## In₅PAs₄ (space group Imm2)
MACE-MPA-0 (machine-learned potential) results
atomic volume: 29.0 Å3/atom

## SiAs (space group R3m)
AFQMC results
cohesive energy of the solid: 3.949 eV atom⁻¹

## Ti₂MoRh (space group Fm-3m), on the lattice of Ti2MoCo
WC results
N(E) within ~0.2 eV of E_F: 0.870 states/eV per atom
average v_F: 3.592 10⁵ m/s

## 15R-SiC (space group R3m), +1.5% shear strain between [11-20] and [1-100]
r2SCAN results
hole eff. mass (directional harmonic avg.): 0.682 m_e
E_strain: 1.516 meV atom⁻¹
shear stress τ: 3.136 GPa
measured: unstrained SiC (α, P63mc): hole mass 1 m_e (weighted average)

## CO₂ (space group R-3c)
TASK results
remark: doubtful
hole eff. mass (directional harmonic avg.): 5.782 m_e

## CoPt₂Ni₈ (space group C2/m), +0.5% biaxial strain in the (010) plane
PBEsol results
net magnetic moment μ: 0.69 Bohr magnetons per atom

## Ti4GeN2 (space group Cmcm), +1.5% uniaxial strain along [100]
PBEsol results
atomic volume: 12.1 Å3/atom

## VCrMoMn (space group P4₂/mmc)
SevenNet-l3i5 (machine-learned potential) results
C44: 92.89 GPa
Poisson's ratio ν_H in the Hill approximation: 0.357
longitudinal sound speed in the polycrystalline material: 6.301 km/s
v_t (polycrystal): 2.971 km/s
Debye temperature (elastic): 424.3 K

## Sc₃SnP₂ (space group P6₃/mmc)
rMS-RPBEl results
calculated energy band gap: 0.00 eV

## Zr₃Pd₄Si₄ (space group Immm)
LDA results
calculated energy band gap: 0.00 eV

## HfPtO4 (space group I41md)
rev-vdW-DF2 results
formation energy per atom: -2.15 eV atom⁻¹

## TiTa3Nb2Ru6 (space group P4mm)
HISS results
atomic volume: 15.4 Å3/atom

## TaNb₂Mo₂W₆ (space group Cm), -1% biaxial strain in the (100) plane
r2SCAN results
N(E) within ~0.4 eV of E_F: 0.420 states/eV per atom
E_strain: 4.950 meV atom⁻¹
average in-plane stress (tensile positive): -4.905 GPa

## SnGe₃ (space group P-4m2)
mBEEF results
atomic volume: 26.1 Å3/atom

## Ir8Li3ZnGe4 (space group I4/mmm)
MACE-MPA-0 (machine-learned potential) results
arithmetic mean of the Voigt and Reuss shear moduli: 73.21 GPa
Young's modulus (Voigt–Reuss–Hill average): 194.0 GPa
C11: 275.2 GPa
C12: 168.0 GPa
C13: 122.3 GPa
C33: 288.0 GPa

## W₂Mo₂SSe₇ (space group P3m1), +1.5% biaxial strain in the (0001) plane
r²SCAN+rVV10 results
lattice constant a: 3.339 angstrom
length of lattice vector c: 25.91 angstrom
calculated density: 7.594 g/cm3
avg. NN distance r_NN: 2.523 angstrom
shortest S nearest-neighbour distance: 2.438 angstrom
largest S–ligand distance in the first coordination shell: 2.438 angstrom

## Ga2Al5N4Bi3 (space group R3m)
optB88-vdW results
N(E) within ~0.4 eV of E_F: 0.215 states/eV per atom

## Ba₂Pd₃P₃ (space group Immm)
r2SCAN results
calculated density: 6.861 g/cm3
avg. NN distance r_NN: 2.642 angstrom
lattice constant a: 4.312 angstrom
b: 4.449 angstrom
length of lattice vector c: 34.66 angstrom
mean first-shell distance ⟨R⟩ for the P site: 2.508 angstrom

## WTa₂Co (space group R-3m)
PET-OMat-S (machine-learned potential) results
remark: without LO-TO splitting
highest Γ-point phonon frequency: 209 cm^-1

## LiNbIrIn (space group F-43m)
PBEsol results
formation energy per atom: -0.43 eV atom⁻¹

## Y₃NbO₇ (space group Cmcm), +1.6% biaxial strain in the (001) plane
PET-OMAD-S (machine-learned potential) results
E_strain: 5.531 meV atom⁻¹
average in-plane stress (tensile positive): 4.209 GPa

## lakargiite (CaZrO₃)
HSE06 results
lattice constant a: 5.763 angstrom
b: 8.013 angstrom
length of lattice vector c: 5.582 angstrom
calculated density: 4.620 g/cm3
avg. NN distance r_NN: 2.142 angstrom
shortest Zr nearest-neighbour distance: 2.090 angstrom
measured: a = 5.761, b = 8.021, c = 5.594 Å (on the paper's own axes), density 4.621 g/cm³ (perovskite type, X-ray cell volume)

## Ta₂Nb₄FeIr (space group Pm), on the lattice of Ta2V4FeIr
LDA results
calculated energy band gap: 0.00 eV

## MgPd₃Cu₂ (space group P-3m1)
AM05 results
N(E) within ~0.2 eV of E_F: 0.221 states/eV per atom

## Mg3S2Te (space group P-3m1), -1% uniaxial strain along [11-20]
PBEsol results
atomic volume: 19.9 Å3/atom

## MoSeTe (space group C2/m)
HSE06 results
calculated energy band gap: 0.00 eV

## ScZrNi₄Al₂ (space group P-6m2)
TM results
formation energy per atom: -0.56 eV atom⁻¹

## Ru2Co4Ni (space group R3m)
MACE-MPA-0 (machine-learned potential) results
C44: 110.5 GPa
Poisson's ratio ν_H in the Hill approximation: 0.268
longitudinal sound speed in the polycrystalline material: 6.282 km/s
v_t (polycrystal): 3.536 km/s
Debye temperature (elastic): 511.2 K

## MnPd6In (space group P4/mmm)
PBEsol+SOC results
N(E) within ~0.2 eV of E_F: 0.861 states/eV per atom
largest on-site spin moment: 3.719 Bohr magnetons
max. abs. orbital moment on a single atom: 0.013 Bohr magnetons

## CrAl (space group Pm-3m)
OFR2 results
remark: not the ground state
net magnetic moment μ: 1.35 Bohr magnetons per atom

## Hf3Mn2Ag (space group P4/mmm)
PBEsol results
atomic volume: 16.5 Å3/atom

## NbWCu₂Rh₂ (space group Imm2)
r²SCAN+SOC results
atomic volume: 14.1 Å3/atom